{"compound": "trigonal Ge1 Se6 Sn2", "space_group": "P-31m", "system": "two-dimensional (2D) nanosheet, 2 monolayers", "method": "PBEsol+D3", "hole mass (harmonic mean over directions) [m_e]": 0.306}
{"compound": "trigonal C1 Ge1 Si2(11-20) surface", "space_group": "P3m1", "system": "film thickness 5.1 Å", "method": "LDA", "work function [eV]": 5.2}
{"compound": "orthorhombic Co1 Ni1 Si4", "space_group": "Fddd", "method": "PBE", "lattice constant a [Å]": 7.621, "lattice constant b [Å]": 7.621, "lattice constant c [Å]": 10.73}
{"compound": "rhombohedral C1 N1 Ta1 Ti1", "space_group": "R3m", "system": "substitutional B impurity at the C site (BC), 1 of 7 replaced", "method": "PBEsol", "substitution energy [eV]": 0.6}
{"compound": "rhombohedral iron palladium (FePd)", "space_group": "R-3m", "system": "(11-20) face, film thickness 8.2 Å", "method": "PBE", "mean distance to the nearest neighbour [Å]": 2.560, "distance between the film's outermost nuclei [Å]": 6.827, "shortest distance between two atoms [Å]": 2.434}
{"compound": "monoclinic Nb1 O5 Ta1", "space_group": "C2/m", "method": "PBEsol", "mean distance from Ta to its 6 nearest neighbours [Å]": 1.985, "mean distance from Nb to its 6 nearest neighbours [Å]": 1.992}
{"compound": "monoclinic Al6 As5 P1", "space_group": "Cm", "method": "PBE", "mean distance from Al to its 4 nearest neighbours [Å]": 2.464}
{"compound": "rhombohedral yttrium monoaluminate (YAlO3)", "space_group": "R-3c", "system": "(11-20) face, film thickness 5.3 Å", "method": "BLYP", "ionization potential [eV]": 5.9}
{"compound": "CaAl2Si2-type BaCd2As2(10-11) surface", "system": "film thickness 6.9 Å", "lab value": "bulk BaCd2As2 (P-3m1): band gap = 0.73 eV (powder, photoluminescence)", "method": "HSE06@PBE", "theoretical smallest direct gap [eV]": 1.069}
{"compound": "orthorhombic Ge2 Ni1 Pd1", "space_group": "Pmn21", "system": "neutral Ni self-interstitial (Ni_i), pure-element reservoirs, 32-atom supercell", "method": "r2SCAN", "remark": "doubtful: it includes the strain energy of another functional's geometry", "defect formation energy [eV]": 0.5}
{"compound": "B2 MgAu", "method": "r²SCAN+D4", "density of states within about 0.2 eV of the Fermi level [states/eV per atom]": 0.274, "mean Fermi velocity [10⁵ m/s]": 14.01}
{"compound": "Ga4Al2P3N3", "space_group": "C222", "method": "PBEsol", "hole mass (harmonic mean over directions) [m_e]": 0.493, "shear modulus (Hill average) [GPa]": 68.73, "Young's modulus (Hill average) [GPa]": 173.9, "highest zone-centre vibration of the computed cell [cm⁻¹]": 601.5, "energy of mixing from Ga2AlN3 and Ga2AlP3 in the I-4m2 structure [meV/atom]": 166.0, "Poisson's ratio (Hill average)": 0.265}
{"compound": "tetragonal niobium monohydride (NbH)", "space_group": "I4/mmm", "system": "(001) face, film thickness 11.8 Å", "method": "LDA", "density of states within about 0.2 eV of the Fermi level [states/eV per atom]": 0.860}
{"compound": "orthorhombic Mg1 O4 Si1 Zn1", "space_group": "I212121", "system": "substitutional In impurity at the Zn site (InZn), 1 of 4 replaced", "method": "PBEsol", "remark": "doubtful: the k-mesh, or the interpolation on it, may be too coarse", "net spin moment of the cell [μB]": 0.407, "largest spin moment on one atom [μB]": 0.121}
{"compound": "tetragonal Al2 Ba4 Nb1 O12 Ta1", "space_group": "I4/mmm", "method": "MACE-MPA-0 (machine-learned potential)", "bulk modulus [GPa]": 146}
{"compound": "monoclinic As2 Ga5 P2 Sb1", "space_group": "Cm", "method": "LDA", "hole mass (harmonic mean over directions) [m_e]": 0.076}
{"compound": "tetragonal Hg2 S1 Se1", "space_group": "P-4m2", "method": "r2SCAN", "remark": "doubtful: it includes the strain energy of another functional's geometry", "energy of mixing from HgS and HgSe in the F-43m structure [meV/atom]": 4.791}
{"compound": "B20 cobalt monogermanide", "method": "PBEsol", "remark": "doubtful: it includes the strain energy of another functional's geometry", "energy of formation [eV per atom]": -0.3}
{"compound": "orthorhombic As3 Ga1 In2(100) surface", "space_group": "Imm2", "system": "film thickness 4.2 Å", "method": "PBE", "remark": "doubtful: it includes the strain energy of another functional's geometry", "surface energy [J/m²]": 0.4}
{"compound": "wurtzite SiGe", "method": "r2SCAN", "energy of mixing from Si and Ge in the P63/mmc structure [meV/atom]": 12.56}
{"compound": "Heusler Co2FeSi(110) surface", "system": "film thickness 7.8 Å", "method": "r2SCAN", "work function [eV]": 4.9}
{"compound": "rhombohedral C3 Nb2 Ta2", "space_group": "R3m", "system": "neutral Ta self-interstitial (Ta_i), 28-atom supercell", "method": "PBEsol", "density of states within about 0.4 eV of the Fermi level [states/eV per atom]": 0.386}
{"compound": "trigonal Ga1 In2 N3", "space_group": "P3m1", "system": "substitutional Cd impurity at the Ga site (CdGa) (site 1 of 2), 1 of 6 replaced", "method": "PBEsol", "substitution energy [eV]": 2.6}
{"compound": "monoclinic Ge2 S1 Te1(010) surface", "space_group": "Cm", "system": "film thickness 8.1 Å", "method": "HSE06@PBE", "theoretical smallest direct gap [eV]": 1.609}
{"compound": "orthorhombic Hf1 Mo1(010) surface", "space_group": "Cmmm", "system": "film thickness 9.8 Å", "method": "optB86b-vdW", "density of states within about 0.2 eV of the Fermi level [states/eV per atom]": 1.136}
{"compound": "monoclinic Al1 As4 In5 P2", "space_group": "Pm", "system": "substitutional Si impurity at the As site (SiAs) (site 2 of 4), 1 of 8 replaced", "method": "r2SCAN", "lattice constant a [Å]": 7.329, "lattice constant b [Å]": 4.162, "lattice constant c [Å]": 10.40, "mean distance from the doped site to its 4 nearest neighbours [Å]": 2.563, "change in volume per atom [%]": -0.273}
{"compound": "zincblende gallium(III) antimonide", "space_group": "F-43m", "lab value": "formation enthalpy = -42 kJ/mol (298 K, thermochemical tables)", "method": "SevenNet-0+D3(BJ) (machine-learned potential)", "energy of formation [eV per atom]": -0.1}
{"compound": "tetragonal Ga1 Mn1 Ni2(100) surface", "space_group": "I4/mmm", "system": "film thickness 3.7 Å", "method": "PBEsol", "work function [eV]": 4.4}
{"compound": "Bi2Te2Se", "system": "sheet, under -1% of biaxial strain in its plane", "method": "PBEsol", "ionization potential [eV]": 5.3}
{"compound": "cubic K1 Na1 Nb1 O6 Sb1", "space_group": "F-43m", "system": "neutral antisite Na on the Nb sublattice (NaNb), 40-atom supercell", "method": "PBE", "remark": "doubtful: the moment doesn't fit the electron count, so bands are partly filled on this k-mesh", "net spin moment of the cell [μB]": 2.675, "largest spin moment on one atom [μB]": 0.238}
{"compound": "monoclinic Al3 As5 Ga2", "space_group": "Cm", "system": "substitutional Pb impurity at the Ga site (PbGa) (site 2 of 2), 1 of 6 replaced", "method": "PBEsol+D3(BJ)", "remark": "doubtful", "net spin moment of the cell [μB]": 0.000, "largest spin moment on one atom [μB]": 0.000}
{"compound": "hexagonal zinc telluride (ZnTe)", "space_group": "P6222", "system": "substitutional Bi impurity at the Te site (BiTe), 16.7% Bi-doped", "method": "PBEsol", "lattice constant a [Å]": 4.236, "lattice constant c [Å]": 9.758, "mean distance from the doped site to its 4 nearest neighbours [Å]": 2.750, "change in volume per atom [%]": 1.029}